Simulation summary

As measured, Fe2O(PO4) (I41/amd) has a volume of 11.13 Å³/atom (17 K, diffraction).
Q: What does r2SCAN+U give for β-Fe2O(PO4)?
A: The volume is 11.3 Å³ per atom.

Task: estimate the r2SCAN result for LiLa2NbO6 (space group R-3, no. 148).
Answer: volume 12.6 Å³ per atom

When Pb2SiO4 (C2) is measured, the volume is 16.01 Å³/atom (diffraction).
Task: estimate the r2SCAN+rVV10 result for lead orthosilicate (Pb2SiO4) (space group C2, no. 5).
Answer: volume 17.3 Å³ per atom

Task: estimate the r2SCAN result for CsSb2Se4 (space group P-1).
Answer: volume 33.0 Å³ per atom

Experimentally, CuCdF4 (I4/mcm) has a volume of 12.21 Å³/atom (293 K, diffraction).
Q: What does PBE give for CuCdF4 (space group I4/mcm, no. 140)?
A: The volume is 12.9 Å³ per atom.

Task: estimate the HSE06 result for Cu3BS3 (space group C222_1, no. 20).
Answer: volume 14.4 Å³ per atom

Q: What does r2SCAN give for ErMo2Al4C (space group I4/mmm)?
A: The volume is 15.8 Å³ per atom.

Q: What does r2SCAN+rVV10 give for Cs2K2BeP2 (space group R-3m, no. 166)?
A: The volume is 35.9 Å³ per atom.

Task: estimate the PBEsol result for NbBeB (space group P63/mmc).
Answer: volume 9.9 Å³ per atom

Task: estimate the r2SCAN+rVV10 result for Si6BiAs3 (space group P-3m1, no. 164).
Answer: volume 23.4 Å³ per atom

Task: estimate the r2SCAN+U result for olivine lithium manganese arsenate.
Answer: volume 11.6 Å³ per atom

Task: estimate the r2SCAN result for Co3Ni2Be4P (space group P4/nmm, no. 129).
Answer: volume 8.8 Å³ per atom

Task: estimate the PBE result for Nb3Mo2N6 (space group P-6m2, no. 187).
Answer: volume 10.4 Å³ per atom

Task: estimate the r2SCANh result for magnesium bismuthate (Bi2MgO6) (space group P-31m, no. 162) (ISPIN = 1).
Answer: volume 12.7 Å³ per atom

Task: estimate the r2SCAN result for NaRh2AsO6 (space group C2/m, no. 12).
Answer: volume 12.8 Å³ per atom

Task: estimate the PBE result for K2CaMgSb2 (space group Ibam).
Answer: volume 36.0 Å³ per atom

Q: What does PBE give for Nd3Mg (space group Fm-3m, no. 225)?
A: The volume is 32.4 Å³ per atom.

Q: What does r2SCAN give for LuAuAl (space group Pnma, no. 62)?
A: The volume is 19.7 Å³ per atom.

Task: estimate the r2SCAN+rVV10 result for ordered Se3BrCl (space group P-1, no. 2).
Answer: volume 27.9 Å³ per atom

Task: estimate the r2SCAN result for V2TcSi (space group P4_2/mmc, no. 131).
Answer: volume 12.9 Å³ per atom

In experiments on TiAl2 (Cmmm), the volume is 16.09 Å³/atom (diffraction).
Q: What does r2SCAN give for TiAl2 (space group P6/mmm)?
A: The volume is 15.9 Å³ per atom.

Q: What does r2SCAN give for TlLuTe2 (space group R-3m, no. 166)?
A: The volume is 33.8 Å³ per atom.

Task: estimate the rev-vdW-DF2 result for AcAlI (space group P-3m1, no. 164).
Answer: volume 35.6 Å³ per atom

Q: What does r2SCAN give for Sc2PtSn (space group P2_1/m, no. 11)?
A: The volume is 20.8 Å³ per atom.

Q: What does r2SCAN+rVV10 give for CaCu5As3 (space group Cmcm)?
A: The volume is 15.9 Å³ per atom.

Task: estimate the HSEsol result for Al2BAs3 (space group Cc, no. 9).
Answer: volume 19.1 Å³ per atom

Q: What does r2SCAN give for Ba2Au2BiSb (space group P-6m2, no. 187)?
A: The volume is 32.2 Å³ per atom.

Q: What does r2SCAN give for CoPt2Zn (space group I4/mmm, no. 139)?
A: The volume is 13.8 Å³ per atom.

Q: What does r2SCAN give for Al2SiO2N2 (space group R3m)?
A: The volume is 8.8 Å³ per atom.

When AcOBr (P4/nmm) is measured, the volume is 22.62 Å³/atom (diffraction).
Task: estimate the r2SCAN result for actinium oxybromide (AcOBr) (space group P4/nmm, no. 129).
Answer: volume 23.5 Å³ per atom

Q: What does r2SCAN give for LaCu4Be2 (space group I4/mmm, no. 139)?
A: The volume is 13.9 Å³ per atom.

Task: estimate the PBE result for Mo3As2O12 (space group P31m, no. 157).
Answer: volume 16.5 Å³ per atom